DFT results

Formula & Symmetry & Case & Theory & Remark & V/N [Å^3/atom] & experiment \\
\hline
TiMo$_2$S$_8$ & P-3m1 & - & rev-vdW-DF2 & - & 23.5 & - \\
PbB$_2$S$_4$ & I422 & - & MACE-MPA-0 (machine-learned potential) & - & 19.6 & - \\
Cu2SiP2 & I-42d & - & PET-OMAD-S (machine-learned potential) & - & 15.4 & - \\
CsMgP & P4/nmm & - & r2SCAN meta-GGA & - & 29.3 & - \\
As$_3$SbSTe$_5$ & R3m & - & PET-OMat-S+D3(BJ) (machine-learned potential) & - & 26.7 & - \\
CaPb$_2$Te$_3$ & Immm & - & r2SCAN meta-GGA & - & 34.3 & - \\
FeCo$_2$Ru$_5$ & Cmmm & - & r2SCAN meta-GGA & not the ground state; doubtful & 12.6 & - \\
CO$_2$ & R-3m & at 1 GPa & DFT-LDA & - & 11.3 & CO2 (Pa-3) at ambient pressure: volume 14.82 Å³/atom (150 K, diffraction) \\